DFT results

DFT (r2SCAN) gives WRe3C2 (space group P-6m2) a mean atomic volume of 11.7 Å^3/atom.
DFT (PBEsol) gives La4NdRu4As2P2O6 (space group I4/mmm) a mean atomic volume of 17.2 Å^3/atom.
r2SCAN+U predicts that PbBiMnO4 (space group Pc) has a mean atomic volume of 16.1 Å^3/atom.
DFT (r2SCAN) gives CaAlBS4 (space group Ama2) a mean atomic volume of 19.9 Å^3/atom.
DFT (r2SCAN) gives Pd4CuH2 (space group Immm) a mean atomic volume of 11.0 Å^3/atom.
DFT (r2SCAN) gives stannite-type Cu2ZnGeS4 a mean atomic volume of 18.5 Å^3/atom.
When SiC (R3m) is measured, the volume is 10.33 Å³/atom (diffraction). hybrid DFT (HSE06) predicts that SiC (space group P42/mnm) has a mean atomic volume of 10.7 Å^3/atom.
DFT (PBEsol) gives Ca3MgAg3 (space group Cmcm) a mean atomic volume of 25.3 Å^3/atom.
DFT (r2SCAN) predicts that Sr4Ta3O10 (space group I4/mmm) has a mean atomic volume of 13.7 Å^3/atom.
vdW-DF3-opt2 gives SnMo2O8 (space group C2/m) a mean atomic volume of 14.0 Å^3/atom.
DFT (r2SCAN) gives AgHg2InS4 (space group I-42m) a mean atomic volume of 25.3 Å^3/atom.
DFT (r2SCAN) predicts that In6MoO12 (space group R-3) has a mean atomic volume of 12.3 Å^3/atom.
DFT (r2SCAN) predicts that Os11IrSi12 (space group P3) has a mean atomic volume of 13.5 Å^3/atom.
As measured, Mg2Mo3O8 (P63mc) has a volume of 10.93 Å³/atom (293 K, diffraction). DFT (r2SCAN) gives Mg2Mo3O8 (space group R3m) a mean atomic volume of 11.7 Å^3/atom.
r2SCAN+rVV10 predicts that Mg3BeSe4 (space group I-42m) has a mean atomic volume of 23.5 Å^3/atom.
DFT (r2SCAN) predicts that NdAl3(BO3)4 (space group R32) has a mean atomic volume of 9.2 Å^3/atom.
DFT (r2SCAN) predicts that Y5Ru2O12 (space group C2/m) has a mean atomic volume of 13.1 Å^3/atom.
r2SCAN+U gives VMoO5F (space group P31m) a mean atomic volume of 14.7 Å^3/atom.
DFT (r2SCAN) predicts that Ni3Pd4 (space group C2/m) has a mean atomic volume of 13.3 Å^3/atom.
DFT (r2SCAN) gives SiB2S3 (space group Im-3) a mean atomic volume of 21.3 Å^3/atom.
DFT (r2SCAN) predicts that Ti8C3N4 (space group C2/m) has a mean atomic volume of 10.4 Å^3/atom.
DFT (r2SCAN) predicts that Hf3O (space group R-3c) has a mean atomic volume of 17.1 Å^3/atom.
r2SCAN+rVV10 gives CdSb2 (space group I4122) a mean atomic volume of 31.4 Å^3/atom.
r2SCAN+U gives Cs3CuO3 (space group C2/m) a mean atomic volume of 22.6 Å^3/atom.
r2SCAN+U gives V2WO8 (space group P21/c) a mean atomic volume of 14.3 Å^3/atom.
DFT (r2SCAN) predicts that BiSn4PTe4 (space group I4/m) has a mean atomic volume of 30.6 Å^3/atom.
DFT (r2SCAN) gives NbGe (space group Pnma) a mean atomic volume of 16.7 Å^3/atom.
In the lab, MgTe2 (Pa-3) shows a volume of 28.89 Å³/atom (diffraction). r2SCAN+rVV10 gives MgTe2 (space group Pnnm) a mean atomic volume of 30.0 Å^3/atom.
r2SCAN+rVV10 gives CuBe2BS4 (space group I-4) a mean atomic volume of 14.2 Å^3/atom.
r2SCAN+rVV10 predicts that PtSnO3 (space group R-3) has a mean atomic volume of 15.5 Å^3/atom.
r2SCAN+rVV10 predicts that ZnBeTe2 (space group I-42d) has a mean atomic volume of 25.1 Å^3/atom.
r2SCAN+rVV10 predicts that CoBiSb2 (space group Immm) has a mean atomic volume of 24.0 Å^3/atom.